DFT results

We ran PET-OMat-S (machine-learned potential) on Zr2AuZn3 (space group R-3m) (remark: without LO-TO splitting) and found that its highest optical phonon frequency at Γ is 254 1/cm.
We ran SevenNet-0 (machine-learned potential) on ScCo2C (space group P6_222) (remark: without LO-TO splitting) and found that its highest optical phonon frequency at Γ is 545 1/cm.
We ran PET-OMat-S (machine-learned potential) on Ti2MoSi2 (space group P4/mbm) (remark: without LO-TO splitting) and found that its highest optical phonon frequency at Γ is 472 1/cm.
We ran MACE-MPA-0 (machine-learned potential) on Zn2GaAl (space group Pmma) (remark: without LO-TO splitting) and found that its highest optical phonon frequency at Γ is 195 1/cm.
When AgCu2Cl4 (space group P-42m) is calculated with PET-MAD-S 1.6 (machine-learned potential) (remark: without LO-TO splitting), the highest optical phonon frequency at Γ is 264 1/cm.
We ran PET-OMat-S (machine-learned potential) on SrCa2Te3 (space group P-3m1) (remark: without LO-TO splitting) and found that its highest optical phonon frequency at Γ is 208 1/cm.
When CO2 (space group P42/mnm) (at 1 GPa) is calculated with LDA (remark: without LO-TO splitting), the highest optical phonon frequency at Γ is 2442 1/cm. Experiment gives CO2 (alpha-CO2 (cubic), Pa-3) a highest zone-centre phonon of 2344 cm⁻¹ (film, 65 K, infrared transmission spectroscopy).
When Pt2CuAl (space group Pmmm) is calculated with PBEsol (remark: without LO-TO splitting), the highest optical phonon frequency at Γ is 298 1/cm.
When Hf4Mo (space group R-3m) is calculated with PBEsol (remark: without LO-TO splitting), the highest optical phonon frequency at Γ is 191 1/cm.
We ran PET-OMat-S (machine-learned potential) on ZrTaNi2Si4 (space group P4mm) (remark: without LO-TO splitting) and found that its highest optical phonon frequency at Γ is 380 1/cm.
We ran MACE-MPA-0 (machine-learned potential) on Pb3Nb2SnO9 (space group P-3m1) (remark: without LO-TO splitting) and found that its highest optical phonon frequency at Γ is 564 1/cm.
We ran PBEsol on Cd2InSbO6 (space group R3) (remark: without LO-TO splitting) and found that its highest optical phonon frequency at Γ is 681 1/cm.
When UH2O4 (space group Cmce) (+2% biaxial strain in the (100) plane) is calculated with PBEsol (remark: without LO-TO splitting), the highest optical phonon frequency at Γ is 3294 1/cm.
We ran PET-MAD-S 1.6 (machine-learned potential) on Ta4IrZn3 (space group Pmmm) (remark: without LO-TO splitting) and found that its highest optical phonon frequency at Γ is 222 1/cm.
When AuBe5-type UNi5 (+1.5% equibiaxial strain in (111)) is calculated with r2SCAN (remark: without LO-TO splitting), the highest optical phonon frequency at Γ is 397 1/cm.
When body-centered tetragonal niobium(IV) oxide (space group I4_1/a) (external pressure of 6 GPa) is calculated with r2SCAN (remark: without LO-TO splitting), the highest optical phonon frequency at Γ is 802 1/cm.
We ran PBEsol on Zr2CoAs2 (space group P6_3/mmc) (remark: without LO-TO splitting) and found that its highest optical phonon frequency at Γ is 317 1/cm.
We ran HISS on CoPt7 (space group Fm-3m) (remark: doubtful; without LO-TO splitting) and found that its highest optical phonon frequency at Γ is 210 1/cm.
When SrCa2N2 (space group P-3m1) is calculated with WC (remark: without LO-TO splitting), the highest optical phonon frequency at Γ is 401 1/cm.
When LiBiO2 (space group P6_3/mmc) is calculated with PBEsol (remark: without LO-TO splitting), the highest optical phonon frequency at Γ is 858 1/cm.
When Sb2AlNAs2 (space group P-3m1) is calculated with PET-OMAD-S (machine-learned potential) (remark: without LO-TO splitting), the highest optical phonon frequency at Γ is 288 1/cm.
When Pt5CuAl4 (space group P4/mmm) is calculated with HSE06 (remark: without LO-TO splitting), the highest optical phonon frequency at Γ is 367 1/cm.
When Au4MnTe4 (space group I-42m) is calculated with PBEsol (remark: without LO-TO splitting), the highest optical phonon frequency at Γ is 186 1/cm.
When U2Ta (space group I4/mmm) is calculated with MACE-MPA-0 (machine-learned potential) (remark: without LO-TO splitting), the highest optical phonon frequency at Γ is 135 1/cm.